Computed values

[GGA-PBEsol] KO3Br (space group R3m, #160), at 4.5 GPa: volume per atom = 14.4 Å3/atom [expt.: KO3Br (R3m) at ambient pressure: volume = 16.95 Å³/atom (diffraction)]
[GGA-PBEsol] rock-salt lutetium monosulfide (space group Fm-3m, #225): volume per atom = 18.7 Å3/atom [expt.: volume = 19.12 Å³/atom (diffraction)]